Computed values

FeTiSbO₆ (#102) by PBE+U => formation energy per atom -2.4 eV per atom
wurtzite GaP, -1.5% biaxial strain in (0001), no Poisson relaxation by GGA-PBE => electron effective mass 0.33 m0; vs experimental value: GaP (F-43m): electron mass 0.25 m_e (n-type, cyclotron mass, B along [100], pulsed-field cyclotron resonance)
GaAlB₂N₄ (#8), under biaxial strain of -1% in the (100) plane by GGA-PBEsol => calculated band-gap energy 3.9 eV
Li₂TaNbO₆ (#148), under uniaxial strain of +2% in the [11̄00] direction, other dimensions fixed by HSE06@PBE => calculated band-gap energy 4.7 eV
ordered MgS₀.₅Se₀.₅ (#160) by MACE-MPA-0 (machine-learned potential) => lowest Γ-point phonon frequency excluding acoustic modes (imaginary reported as negative) 69.59 1/cm
BiSbSe2Te, sheet by HSE (remark: doubtful) => EA 4.8 eV
CdSn₃O₄, isolated sheet by GGA-PBEsol => calculated minimum direct band gap 1.748 eV
CrNbO₄ (#63), same cell size and shape as CrVO₄ by r²SCAN (remark: doubtful) => directionally averaged hole effective mass (harmonic mean) 2.763 m0
Sb₂SeTe₂, isolated sheet, uniaxial Δa/a_0 = +1% at fixed transverse dimensions, with a the shortest lattice vector by HSE06@PBE (remark: doubtful) => ionisation energy 5.6 eV
VAu₄ (#87), under biaxial strain of +1.2% in the (110) plane by SevenNet-l3i5 (machine-learned potential) => volume per atom 17 Å³ per atom
TiFeH₂ (#65) by GGA-PBE => first-shell H bond distance (max.) 1.985 angstrom
Nb₂MoVO₈ (#35) by PET-OMat-S (machine-learned potential) (remark: not the ground state; doubtful: it relaxed to a cell whose proportions differ from the given one's by over 8%; without LO-TO splitting) => maximum zone-center phonon frequency (no LO-TO splitting) 774 1/cm
InP, +2% biaxial strain in (001), no Poisson relaxation by PET-OMat-S (machine-learned potential) => E_strain 8.122 meV/atom, average in-plane stress (tensile positive) 2.354 GPa
LaScO3 (P3m1) by GGA-PBE => calculated minimum direct band gap 3.648 eV; vs experimental value: LaScO3 (Pnma): band gap 6.0 eV (onset of optical conductivity)
Pb3GeO4 (Cm) by SevenNet-0 (machine-learned potential) (remark: doubtful: it includes the strain energy of another functional's geometry) => formation energy per atom -1.1 eV per atom
ordered W₀.₅Mo₀.₅S₂ (#187), under biaxial strain of +4.5% in the (0001) plane by PBE+D3(BJ) => lattice parameter a 3.293 angstrom, c-axis lattice parameter 11.93 angstrom, crystal density 6.048 g cm⁻³, average nearest-neighbour interatomic distance 2.436 angstrom, shortest center-to-vertex distance in the Mo coordination polyhedron 2.434 angstrom, first-shell Mo bond distance (max.) 2.434 angstrom
Mg₂TiSiO₆ (#146) by mBJ (remark: doubtful) => electron effective mass 3.57 m0
defect chalcopyrite HgGa₂S₄ by AM05 => calculated band-gap energy 1.6 eV; vs experimental value: band gap 2.84 eV (defect chalcopyrite, 298 K)
SiO₂ (#180), at 6 GPa by GGA-PBEsol => crystal density 2.509 g cm⁻³, average nearest-neighbour interatomic distance 1.602 angstrom, shortest interatomic distance involving Si 1.602 angstrom; vs experimental value: SiO2 (α-quartz (high-temperature form), P6222) at ambient pressure: density 2.52 g/cm³
W2Mo (P-3m1) by GGA-PBE => lattice parameter a 4.495 angstrom, c-axis lattice parameter 2.752 angstrom, crystal density 15.98 g cm⁻³, average nearest-neighbour interatomic distance 2.751 angstrom
magnetite (Fe₃O₄) by r²SCAN (remark: doubtful: it includes the strain energy of another functional's geometry) => formation energy per atom -1.7 eV per atom; vs experimental value: formation enthalpy -1120.9 kJ/mol, or -1.6596 eV/atom (magnetite, 298 K)
ordered Ga₀.₈₇₅Al₀.₁₂₅As (#156) by r²SCAN => calculated minimum direct band gap 1.093 eV
MgCdZn2S4 (P3m1), -1.5% uniaxial strain along [11-20] by PBE+D3(BJ) => directionally averaged hole effective mass (harmonic mean) 0.549 m0, E_strain 0.970 meV/atom, uniaxial stress (tension positive) -0.990 GPa
BaSrRu₂O₆ (#44), under biaxial strain of +1% in the (001) plane by GGA-PBE => magnetic moment per atom 0.4 Bohr magnetons per atom